When sodium niobate (NaNbO3) (#38) (under uniaxial strain of -2% in the [010] direction) is calculated with PBEsol, the average electron effective mass is 0.48 m_0.
When AlB2N3 (#44) (shear strain of +1.5% between the [010] and [001] directions) is calculated with PBE, the average electron effective mass is 0.41 m_0.
We ran LDA on TaNb2C3 (P-3m1) (+1.2% uniaxial strain along [0001]) and found that its density of states N(E) averaged over approximately E_F ± 0.2 eV is 0.340 states/eV per atom.
We ran PBE on Fe7Co6Ni (#10) (under biaxial strain of +0.5% in the (001) plane) and found that its net magnetic moment μ is 2.20 μB/atom.
When BST50 (BaSrTi2O6) (#38) (under biaxial strain of -1.2% in the (001) plane) is calculated with PBEsol, the unit cell dimension a is 7.744 Å, the lattice parameter b is 5.512 Å, the unit-cell edge length c is 5.634 Å, the ρ_calc is 5.755 g cm⁻³, the average nearest-neighbor distance is 2.057 Å and the minimum distance from O to its nearest neighbors is 1.878 Å.
When K4TeO5 (#2) is calculated with SevenNet-0 (machine-learned potential), the mean atomic volume is 17.7 A^3/atom.
When half-Heusler yttrium platinum antimonide is calculated with HSE06, the calculated min. direct gap is 0.660 eV. When it is measured, the band gap is 0.16 eV (high-temperature resistivity).
We ran LDA on NaH (Fm-3m) and found that its calculated electronic band gap is 3.55 eV.